DFT results

orthorhombic MnZnGeO4 in Pnma by r2SCAN+U → formation energy -1.90 eV atom⁻¹
monoclinic Al2CaO4 in P21 by r2SCANh → net magnetization 0.00 Bohr magnetons per atom
orthorhombic Al5CuTi2 in Pbam by r²SCAN → atomic volume 14.9 Å^3/atom
Al5La3O12 garnet by r²SCAN → atomic volume 11.9 Å^3/atom
V-phase AlSc2Si2 by r2SCAN+rVV10, from the optical spectrum → free-carrier plasma frequency ωp 3.38 eV
alpha-MnO2 by HSE → IR intensity of the strongest mode (HSE06) 1499 km/mol per formula unit, ΣI_IR/V (all modes, HSE06) 113.59 km/mol per Å³, fraction of the total IR intensity in the strongest line (HSE06) 40 %, frequency of the highest optical mode at Γ calculated with the HSE06 hybrid functional, neglecting LO–TO splitting 833 cm⁻¹; vs measured: MnO2 (lambda, delithiated spinel, Fd-3m): highest zone-centre phonon 640 cm⁻¹ (powder, ex situ Raman mapping)
CuAu-I ordered GaInAs2 by B3LYP → net magnetization 0.00 Bohr magnetons per atom
rhombohedral Co2Fe5(10-14) surface in R-3m by r²SCAN → work function Φ 4.12 eV
CuAu-ordered Ga2SbAs in P-4m2 by G0W0 with spin-orbit coupling → calculated electronic band gap 0.51 eV; vs measured: GaAs0.5Sb0.5 (alloy, F-43m): band gap 0.81 eV
K2Ni3Se4 in Fddd by r2SCAN's bands fitted to HSE06's (with spin-orbit coupling) → band gap used in the calculation (HSE06 with spin-orbit coupling) 1.64 eV
rhombohedral AlGaSb2 in R3m by r2SCAN, for one domain at 0 K → unsigned longitudinal piezoelectric modulus d in the c direction 2.1 pC/N
orthorhombic TiZn2ON2 in Cmc21 by r²SCAN → rigidity modulus 51 GPa, E-modulus 135 GPa
Tb3Ga8 in C2/m, (11-2) surface by r²SCAN → γ_surf 0.97 J/m^2
Zn2SiO4 phase III(210) surface by r²SCAN → ionization energy 7.30 eV
MgGeAs2 in I-42d, bands: hse06, direction: fastest, kelvin: 600, field: 100, length: 50, height: 0.574 by ensemble Monte Carlo (on r2SCAN's valleys corrected by HSE06, with an input set by hand) (remark: with an input chosen by hand) → transient electron drift velocity averaged over the initial 50 nm at 100 kV/cm and 600 K 2.44 10⁷ cm/s, electron mobility parallel to the electric field at 600 K (Monte Carlo) 1300 cm²/Vs
D019 AlTi3 by GGA-PBEsol → electrical resistivity at 300 K 53.7 μΩ·cm; vs measured: resistivity 210 μΩ cm
monoclinic Ti5HfN5 in C2/m by r²SCAN → atomic volume 10.8 Å^3/atom
YbMgGe in Pnma, (112) surface by r²SCAN → γ_surf 0.95 J/m^2
silver subfluoride (Ag2F) in P-3m1 by r²SCAN → net magnetization 0.00 Bohr magnetons per atom
Sr3AlP3 in Cmce by HSE → calculated electronic band gap 1.79 eV
Li2Ti4O9 in P-3c1 by r2SCAN+rVV10 → crystallographic density Dx 3.89 g/cm³, energy above the convex hull of competing phases 5 meV atom⁻¹, cohesive energy Ec 6.42 eV atom⁻¹
tetragonal AlLiTe2 in I-42d, temperature: 300, mass of: Li, mass: 107.9 by Boltzmann equation in r2SCAN, with Li's mass set to 107.9 → directionally averaged κL at 300 K from the r2SCAN phonon BTE with one element's mass altered 2.80 W/m-K, lattice thermal conductivity along the most conductive direction at 300 K (BTE, r2SCAN, atomic mass of one element changed) 3.05 W/m-K, lattice thermal conductivity along the least conductive direction at 300 K (BTE, r2SCAN, one element's atomic mass modified) 2.67 W/m-K, ratio of κph along the most conductive direction to that along the least conductive at 300 K with one element assigned a different mass (Boltzmann transport, r²SCAN meta-GGA) 1.14, direction-averaged κL at 300 K without isotope scattering (r2SCAN phonon BTE, modified atomic mass for one element) 2.85 W/m-K, r²SCAN BTE mode-averaged phonon linewidth normalized by frequency at 300 K with mass substitution on one element 1.50 %
orthorhombic SnBr2 in Pnma by HSE → calculated lowest direct bandgap 3.12 eV; vs measured: band gap 3.4 eV (powder, 300 K, diffuse reflectance)
monoclinic CoI2O6 in P21 by r2SCAN+U → crystallographic density Dx 5.09 g/cm³, energy above the convex hull of competing phases -60 meV atom⁻¹; vs measured: CoI2O6 (phase not stated): density 5.01 g/cm³